crystal; space group; system; method; remark; heat of formation [eV atom⁻¹]; experiment
monoclinic Pt8GeSi3; Pm, no. 6; -; DFT (LDA); -; -0.58; -
cubic Cs3RbH4; Pm-3m, no. 221; -; SevenNet-0+D3(BJ) (machine-learned potential); -; -0.26; -
cubic BaSrZnTeO6; F-43m, no. 216; -; revTPSS; -; -2.04; -
tetragonal CsTlI2Br; P4/mmm, no. 123; -; MACE-MPA-0 (machine-learned potential); -; -1.10; -
orthorhombic ZrTiN; Cmmm, no. 65; -; r2SCAN+SOC; doubtful: it includes the strain energy of another functional's geometry; -1.39; -
rhombohedral CdCl2; R-3m, no. 166; -; rev-vdW-DF2; -; -1.23; formation enthalpy -391.5 kJ/mol, or -1.353 eV/atom (298 K)
orthorhombic Nb2O5; Pmmn, no. 59; -; RPBE; doubtful: it includes the strain energy of another functional's geometry; -2.55; Nb2O5 (phase not stated): formation enthalpy -455.2 kcal/mol (298 K, combustion calorimetry)
tetragonal AlGaAs2; P4/mmm, no. 123; -; DFT-PBE; -; -0.12; -
monoclinic InAsS4; P2/m, no. 10; -; PET-OMat-S (machine-learned potential); doubtful: it includes the strain energy of another functional's geometry; -0.04; -
hexagonal ZrWC2; P-6m2, no. 187; -; PET-OMAD-S (machine-learned potential); -; -0.21; -
monoclinic In3Ga3Se4Te2; Cm, no. 8; -; PET-OMat-S+D3(BJ) (machine-learned potential); -; -0.43; -
tetragonal MgHgS2; P4/mmm, no. 123; -; DFT-PBEsol; doubtful: it includes the strain energy of another functional's geometry; -0.72; -
monoclinic HfTiO4; C2/m, no. 12; -; WC; doubtful: it includes the strain energy of another functional's geometry; -3.43; HfTiO4 (orthorhombic alpha-PbO2 type, disordered, Pbcn): formation enthalpy -2034 kJ/mol, or -3.513 eV/atom (powder, 298 K, oxide-melt solution calorimetry with tabulated oxide enthalpies)
rhombohedral BiSbSeTe2; R3m, no. 160; sheet, layer number N = 1; DFT (LDA); doubtful: it includes the strain energy of another functional's geometry; -0.18; -
orthorhombic CeLaAl2Si2; Imm2, no. 44; -; PET-OMat-S (machine-learned potential); -; -0.62; -
Tl2SeS; Ima2; -; DFT-r2SCAN; -; -0.36; -
VCrBr6; -; sheet; DFT-r2SCAN; doubtful: it includes the strain energy of another functional's geometry; -1.23; -
rhombohedral Nb2Si3C5; R3m, no. 160; -; DFT-PBE; doubtful: it includes the strain energy of another functional's geometry; 0.06; -
CsLaNF; R3m; -; PET-MAD-S 1.6+D3(BJ) (machine-learned potential); -; -2.12; -
hexagonal MgLaGa; P-62m, no. 189; -; DFT-PBE; -; -0.49; -
rhombohedral InAlSb2; R3m, no. 160; -; DFT-PBEsol; -; -0.08; -
tetragonal HfNi2Si2; I4/mmm, no. 139; -; DFT-PBE; -; -0.75; -
4Hb-TaSe2; -; sheet, layer number N = 1; PET-OMat-S (machine-learned potential); doubtful: it includes the strain energy of another functional's geometry; -0.79; -
hexagonal Y8BiSb3S6; P-6m2, no. 187; -; PET-OMat-S (machine-learned potential); -; -1.48; -
trigonal Pt6SeS5Te6; P31m, no. 157; -; PBE+D3(BJ); -; -0.37; -
monoclinic Ru2GeSi; P21, no. 4; -; DFT-PBE; doubtful: it includes the strain energy of another functional's geometry; -0.41; -
orthorhombic MnCo2Ni; Pmm2, no. 25; -; r2SCAN+rVV10; doubtful: it includes the strain energy of another functional's geometry; -0.04; -
θ-Al2O3; C2/m; -; PBE+D3; doubtful: it includes the strain energy of another functional's geometry; -3.05; Al2O3 (phase not stated): formation enthalpy -1676 kJ/mol (298.15 K)
monoclinic ZrTiGeSi3; C2, no. 5; -; DFT-r2SCAN; -; -0.47; -
ε-InSe; P-6m2; sheet, 1 layer; DFT (LDA); -; -0.46; -
monoclinic Ga4PAs2Sb; Cm, no. 8; -; DFT-PBE; -; -0.29; -
tetragonal Pd2LiBi; P4/mmm, no. 123; -; DFT-PBEsol; -; -0.31; -